Computed values

We ran r2SCAN meta-GGA on CsSn2F5 [I4/mmm] and found that its density is 5.140 g/cc, its mean nearest-neighbour (NN) spacing is 2.377 Å, its cell length a is 4.564 Å, its c-axis lattice parameter is 14.43 Å and its mean Sn-site bond distance (CN = 5) is 2.307 Å.
When α-lanthanum dicarbide is calculated with DFT (PBEsol), the density is 5.473 g/cc, the mean nearest-neighbour (NN) spacing is 1.735 Å, the cell length a is 3.891 Å, the c-axis lattice parameter is 6.529 Å and the mean La-site bond distance (CN = 10) is 2.785 Å. In the lab, it shows a density of 5.29 g/cm³ (tetragonal, 298 K) and a = 3.932, c = 6.574 Å (tetragonal CaC2-type, powder XRD).
When NbTa$_2$Si$_2$ [No. 127] is calculated with r2SCAN meta-GGA, the density is 10.79 g/cc, the mean nearest-neighbour (NN) spacing is 2.534 Å, the cell length a is 6.699 Å, the c-axis lattice parameter is 3.503 Å, the average distance d$_{avg}$ from Nb to the 4 nearest atoms is 2.637 Å and the average distance d$_{avg}$ from Ta to the 4 nearest atoms is 2.633 Å.
When CsB$_2$NbO$_6$ [No. 166] is calculated with r2SCAN meta-GGA, the density is 3.988 g/cc, the mean nearest-neighbour (NN) spacing is 1.617 Å, the cell length a is 5.158 Å, the c-axis lattice parameter is 18.62 Å and the mean Cs-site bond distance (CN = 6) is 3.241 Å.
We ran r2SCAN meta-GGA on ordered AgZn$_{0.5}$Cd$_{0.5}$ [No. 119] and found that its density is 9.474 g/cc, its mean nearest-neighbour (NN) spacing is 2.823 Å, its cell length a is 3.992 Å, its c-axis lattice parameter is 8.655 Å and its mean Cd-site bond distance (CN = 12) is 2.904 Å.
When CuRb$_5$O$_2$Te [No. 123] is calculated with HSE06 hybrid DFT, the density is 3.622 g/cc, the mean nearest-neighbour (NN) spacing is 2.603 Å, the cell length a is 5.670 Å, the c-axis lattice parameter is 9.275 Å and the mean Cu-site bond distance (CN = 2) is 1.794 Å.
We ran r2SCAN meta-GGA on HfNi2Si2 [I4/mmm] and found that its density is 8.762 g/cc, its mean nearest-neighbour (NN) spacing is 2.371 Å, its cell length a is 3.724 Å, its c-axis lattice parameter is 9.623 Å and its mean Hf-site bond distance (CN = 16) is 2.958 Å.
We ran r2SCAN meta-GGA on AlMo$_2$VC$_2$ [No. 194] and found that its density is 6.920 g/cc, its mean nearest-neighbour (NN) spacing is 2.213 Å, its cell length a is 2.962 Å, its c-axis lattice parameter is 18.55 Å and its mean V-site bond distance (CN = 6) is 2.094 Å.
We ran rVV10 on Hf$_3$TiS$_5$Se$_3$ [No. 156] and found that its density is 5.803 g/cc, its mean nearest-neighbour (NN) spacing is 2.585 Å, its cell length a is 3.667 Å, its c-axis lattice parameter is 24.10 Å and its mean Hf-site bond distance (CN = 6) is 2.606 Å.
When SnNiF$_6$ [No. 148] is calculated with HSE06 hybrid DFT, the density is 4.329 g/cc, the mean nearest-neighbour (NN) spacing is 1.974 Å, the cell length a is 5.302 Å, the c-axis lattice parameter is 13.77 Å and the mean Ni-site bond distance (CN = 4) is 2.008 Å. Experiment gives it a = 5.152, c = 13.763 Å.
When CsDyS2 [P63/mmc] is calculated with DFT (PBEsol), the density is 5.362 g/cc, the mean nearest-neighbour (NN) spacing is 2.911 Å, the cell length a is 4.034 Å, the c-axis lattice parameter is 15.80 Å and the mean Dy-site bond distance (CN = 6) is 2.742 Å. In experiments on it, a = 4.059 Å.
We ran r2SCAN meta-GGA on NaCd2InSe3S [Cm] and found that its density is 4.574 g/cc, its mean nearest-neighbour (NN) spacing is 2.570 Å, its cell length a is 8.909 Å, its b-axis lattice constant is 8.811 Å, its c-axis lattice parameter is 7.299 Å and its lattice angle β of the conventional cell is 126.8 degrees.
When ZnNi$_2$Au [No. 119] is calculated with r2SCAN meta-GGA, the density is 12.32 g/cc, the mean nearest-neighbour (NN) spacing is 2.612 Å, the cell length a is 3.755 Å, the c-axis lattice parameter is 7.263 Å and the mean Ni-site bond distance (CN = 12) is 2.626 Å.
When Ru4Hf3Si [Im-3m] is calculated with r2SCAN meta-GGA, the density is 12.87 g/cc, the mean nearest-neighbour (NN) spacing is 2.727 Å, the cell length a is 6.298 Å, the average distance d$_{avg}$ from Si to the 8 nearest atoms is 2.727 Å and the average distance d$_{avg}$ from Hf to the 8 nearest atoms is 2.727 Å.
We ran r2SCAN meta-GGA on RhCu3 [Pmmm] and found that its density is 10.03 g/cc, its mean nearest-neighbour (NN) spacing is 2.545 Å, its cell length a is 2.572 Å, its b-axis lattice constant is 3.605 Å, its c-axis lattice parameter is 5.243 Å and its mean Rh-site bond distance (CN = 12) is 2.597 Å.
We ran r2SCAN meta-GGA on Ga$_2$AlAg$_3$Sc$_3$Li$_3$ [No. 44] and found that its density is 5.387 g/cc, its mean nearest-neighbour (NN) spacing is 2.762 Å, its cell length a is 4.543 Å, its b-axis lattice constant is 13.63 Å, its c-axis lattice parameter is 6.427 Å and its average distance d$_{avg}$ from Al to the 8 nearest atoms is 2.781 Å.
When PbGeSi$_4$ [No. 156] is calculated with r2SCAN meta-GGA, the density is 4.634 g/cc, the mean nearest-neighbour (NN) spacing is 2.421 Å, the cell length a is 4.035 Å, the c-axis lattice parameter is 9.967 Å and the mean Pb-site bond distance (CN = 4) is 2.589 Å.
When Zn$_3$HgS$_2$Se$_2$ [No. 38] is calculated with r2SCAN meta-GGA, the density is 5.674 g/cc, the mean nearest-neighbour (NN) spacing is 2.407 Å, the cell length a is 3.974 Å, the b-axis lattice constant is 8.036 Å, the c-axis lattice parameter is 11.34 Å and the mean Hg-site bond distance (CN = 4) is 2.573 Å.
When HfSn3O8 [P2/m] is calculated with r2SCAN meta-GGA, the density is 7.504 g/cc, the mean nearest-neighbour (NN) spacing is 2.063 Å, the cell length a is 4.786 Å, the b-axis lattice constant is 3.202 Å, the c-axis lattice parameter is 9.569 Å and the lattice angle β of the conventional cell is 90.21 degrees.
When barium hexafluorotitanate [No. 225] is calculated with HSE06 hybrid DFT, the density is 2.791 g/cc, the mean nearest-neighbour (NN) spacing is 1.958 Å, the cell length a is 8.929 Å and the mean Ba-site bond distance (CN = 6) is 2.598 Å.
When NaBeSb [P-6m2] is calculated with r2SCAN meta-GGA, the density is 3.579 g/cc, the mean nearest-neighbour (NN) spacing is 2.724 Å, the cell length a is 4.144 Å, the c-axis lattice parameter is 4.795 Å and the mean Na-site bond distance (CN = 12) is 3.387 Å. In the lab, NaBeSb (Ni2In type, P63/mmc) shows a density of 3.71 g/cm³ (directly measured density).
We ran r2SCAN meta-GGA on AuLaSb [No. 186] and found that its density is 9.260 g/cc, its mean nearest-neighbour (NN) spacing is 2.871 Å, its cell length a is 4.574 Å, its c-axis lattice parameter is 9.059 Å and its mean Au-site bond distance (CN = 3) is 2.717 Å.
We ran DFT (PBEsol) on ordered Sc$_2$Se$_{1.75}$S$_{1.25}$ [No. 5] and found that its density is 4.042 g/cc, its mean nearest-neighbour (NN) spacing is 2.586 Å, its cell length a is 10.40 Å, its b-axis lattice constant is 7.555 Å, its c-axis lattice parameter is 12.33 Å and its lattice angle β of the conventional cell is 114.6 degrees.
We ran r2SCAN meta-GGA on Sn2Si3Se6 [C2] and found that its density is 4.977 g/cc, its mean nearest-neighbour (NN) spacing is 2.542 Å, its cell length a is 6.564 Å, its b-axis lattice constant is 13.03 Å, its c-axis lattice parameter is 6.723 Å and its lattice angle β of the conventional cell is 112.6 degrees.
We ran r2SCAN meta-GGA on NbTa$_5$C$_3$ [No. 8] and found that its density is 13.79 g/cc, its mean nearest-neighbour (NN) spacing is 2.179 Å, its cell length a is 5.407 Å, its b-axis lattice constant is 9.369 Å, its c-axis lattice parameter is 4.915 Å and its lattice angle β of the conventional cell is 90.18 degrees.
When Ca6Te2S3Se [C2] is calculated with r2SCAN meta-GGA, the density is 3.479 g/cc, the mean nearest-neighbour (NN) spacing is 2.882 Å, the cell length a is 7.329 Å, the b-axis lattice constant is 12.69 Å, the c-axis lattice parameter is 7.284 Å and the lattice angle β of the conventional cell is 109.1 degrees.
When Zn$_3$MgSeS$_2$Te [No. 38] is calculated with r2SCAN meta-GGA, the density is 4.370 g/cc, the mean nearest-neighbour (NN) spacing is 2.418 Å, the cell length a is 4.035 Å, the b-axis lattice constant is 8.116 Å, the c-axis lattice parameter is 11.40 Å and the average distance d$_{avg}$ from Se to the 4 nearest atoms is 2.497 Å.
We ran r2SCAN meta-GGA on ordered Pb$_2$Si$_{0.5}$Ge$_{2.5}$ [No. 8] and found that its density is 6.948 g/cc, its mean nearest-neighbour (NN) spacing is 2.566 Å, its cell length a is 22.42 Å, its b-axis lattice constant is 4.337 Å, its c-axis lattice parameter is 6.228 Å and its lattice angle β of the conventional cell is 105.6 degrees.
We ran r2SCAN meta-GGA on MoTiCN [No. 99] and found that its density is 7.046 g/cc, its mean nearest-neighbour (NN) spacing is 2.121 Å, its cell length a is 3.043 Å, its c-axis lattice parameter is 8.644 Å and its mean Mo-site bond distance (CN = 6) is 2.156 Å.
When ordered Ba$_{0.5}$Sr$_{0.5}$Cl$_2$ [No. 129] (2/2 SL) is calculated with r2SCAN meta-GGA, the density is 3.307 g/cc, the mean nearest-neighbour (NN) spacing is 3.090 Å, the cell length a is 5.058 Å, the c-axis lattice parameter is 14.39 Å, the average distance d$_{avg}$ from Sr to the 8 nearest atoms is 3.063 Å and the average distance d$_{avg}$ from Ba to the 8 nearest atoms is 3.146 Å.
We ran r2SCAN meta-GGA on Mo$_3$As$_2$P [No. 190] and found that its density is 8.328 g/cc, its mean nearest-neighbour (NN) spacing is 2.510 Å, its cell length a is 5.741 Å, its c-axis lattice parameter is 6.549 Å, its average distance d$_{avg}$ from P to the 6 nearest atoms is 2.501 Å and its average distance d$_{avg}$ from As to the 6 nearest atoms is 2.528 Å.
When VCr3B8 [P6/mmm] is calculated with r2SCAN meta-GGA, the density is 5.197 g/cc, the mean nearest-neighbour (NN) spacing is 1.906 Å, the cell length a is 5.953 Å, the c-axis lattice parameter is 3.055 Å, the average distance d$_{avg}$ from V to the 12 nearest atoms is 2.306 Å and the average distance d$_{avg}$ from Cr to the 12 nearest atoms is 2.297 Å.